Simulation summary

BaPtSe3 in P63/mmc, (10-10) surface
functional: r2SCAN+rVV10
surface energy γ: 0.4 J/m2

LaScO3 in P42mc
functional: r2SCAN
V/N: 13 Å3/atom
measured: LaScO3 (Pnma): volume 13.31 Å³/atom (diffraction)

CuPS in Pnma
functional: r2SCAN
visible light transmittance of a film 10 nm thick: 48 %
negative of the ratio of the real to the imaginary part of the permittivity at 633 nm: 0.00
reflectivity R(λ = 633 nm): 33 %
ΔR between polarizations at 633 nm: 10 points
imaginary part of the interband dielectric function averaged over 800–2500 nm: 2.2
average 700–1350 nm optical absorption per particle volume for a small spherical nanoparticle in water: 1.7 μm² per μm³

WB₄ in P6₃/mmc
functional: r2SCAN
calculated band gap: 0.0 eV

HfSnO₄ in Cmmm, temperature: 300, grain: 20, mass of: Sn, mass: 178.5
functional: Boltzmann equation in PET-MAD, on a structure that the potential relaxed and DFT didn't, with Sn's mass set to 178.5
off-diagonal share of the phonon thermal conductivity at room temperature (BTE, machine-learned force field, mass of one atomic species changed): 1.00 %
four-phonon scattering fraction for heat-carrying phonons at room temperature (BTE, MLIP, one element's mass changed): 4.0 %
mean free path above which phonons carry half of the heat at room temperature (Boltzmann transport equation, machine-learned potential, altered mass for one element): 67.0 nm
a-axis phonon thermal conductivity κph at room temperature (Boltzmann transport, machine-learned force field, one element's mass artificially changed): 26.67 W m-1 K-1
κL along b at room temperature (BTE, MLIP, one element's mass modified): 27.06 W m-1 K-1
phonon thermal conductivity in the c direction at room temperature from the Boltzmann transport equation using a machine-learned interatomic potential, with one element's mass altered: 43.78 W m-1 K-1

Ge4Te5 in P-3m1
functional: r2SCAN
magnetization M: 0.0 Bohr magnetons per atom

Li₂Ag₄Te₃ in P3m1
functional: r2SCAN+D4 with the gap of HSE06, with independent particles
film extinction coefficient at 248 nm: 2.06
refractive index n of the film at 248 nm: 2.92

In₂AsSe in P4/mmm, (110) facet
functional: r2SCAN
workfunction: 4.2 eV